Lattice constant a: theory against experiment

Ba2Fe2OS2F2 (I4/mmm)
- calculated, DFT (PBEsol): 4.045 Å
- calculated, r2SCAN meta-GGA: 4.104 Å
- measured: 4.124 Å (diffraction)
- measured: 4.124 Å

Nd3NiGaS7 (P63)
- calculated, DFT (PBE): 9.864 Å
- measured: 9.809 Å (powder XRD)

alpha-Ta2C (P-3m1)
- calculated, PBE0: 3.108 Å
- calculated, DFT (PBEsol): 3.097 Å
- calculated, r2SCAN meta-GGA: 3.111 Å
- measured: 3.091 Å (α, hexagonal)
- measured: 3.097 Å
- measured: 3.103 Å (β, hexagonal)

cubic Laves phase UOs2
- calculated, DFT (PBEsol): 7.439 Å
- measured: 7.512 Å (MgCu2 type)
- measured: 7.498 Å (MgCu2 type)

4H(b)-TaSe2
- calculated, PBE+D3(BJ): 3.43 Å
- calculated, rVV10: 3.515 Å
- calculated, r²SCAN+rVV10: 3.47 Å
- measured: 3.46 Å (4Hb)
- measured: 3.455 Å (diffraction)

Hf2CSe (P63/mmc)
- calculated, r2SCAN meta-GGA: 3.435 Å
- measured: 3.42 Å (powder, 303 K, X-ray diffraction)

MgRh6As4 (P-6m2)
- calculated, DFT (PBEsol): 7.248 Å
- measured: 7.271 Å (X-ray diffraction)

Be2Mn (P63/mmc)
- calculated, DFT (PBEsol): 4.111 Å
- measured: 4.239 Å (hexagonal)
- measured: 4.24 Å (MgZn2 type (C14))

alpha-MoSi2 (I4/mmm)
- calculated, DFT (PBE): 3.217 Å
- calculated, OFR2: 3.198 Å
- calculated, r²SCAN+D4: 3.191 Å
- measured: 3.2 Å (tetragonal)
- measured: 3.206 Å (α, tetragonal)
- measured: 3.208 Å (C11b (MoSi2 type))

Mg3TiNi2 (Fd-3m)
- calculated, DFT (PBE): 11.61 Å
- measured: 11.618 Å (X-ray powder diffraction)

Bi2Te3-type In2Te3 (R-3m)
- calculated, rVV10: 4.387 Å
- calculated, PBE+D3(BJ): 4.286 Å
- calculated, DFT (PBE): 4.33 Å
- measured: 4.27 Å (tetradymite type, high-pressure phase)

ilmenite-type NaBiO3
- calculated, DFT (PBE): 5.673 Å
- calculated, DFT (PBEsol): 5.606 Å
- calculated, r2SCAN meta-GGA: 5.587 Å
- measured: 5.567 Å (ilmenite, powder neutron diffraction)
- measured: 5.56 Å (diffraction)

K2PtC6N6 (P-31m)
- calculated, HSE06 hybrid DFT: 7.455 Å
- calculated, DFT (PBEsol): 7.381 Å
- measured: 7.393 Å (296 K, diffraction)

Heusler VFe2Si
- calculated, DFT (PBEsol): 5.56 Å
- measured: 5.67 Å (L2_1)
- measured: 5.675 Å (L2_1)

delafossite AgTaN2 (R-3m)
- calculated, r2SCAN meta-GGA: 3.142 Å
- measured: 3.141 Å (powder)

Nb2AuC (P63/mmc)
- calculated, r2SCAN meta-GGA: 3.162 Å
- measured: 3.175 Å (powder, X-ray diffraction)